First-principles data

At the BEEF-vdW level, MoTi2C2 (P-6m2) shows an electronic density of states near the Fermi level (within about 0.2 eV) of 0.454 states/eV per atom.
At the DFT-r2SCAN level, SnHgCu2S4 (C2) shows a crystallographic density D_x of 5.589 g/cm3 and a mean nearest-neighbour (NN) spacing of 2.350 Å. Measurements on SnHgCu2S4 (tetragonal, I-42m) find a density of 5.66 g/cm³ (X-ray density).
At the DFT-HSE06 level, α-niobium dioxide shows a bulk modulus B_0 of 243 GPa. Experimentally, it has a bulk modulus of 230 GPa (distorted rutile (alpha), powder, equation of state from x-ray diffraction).
At the DFT-HSE06 level, RuZr6S (P-1) shows an average volume per atom of 20.9 Å³/atom.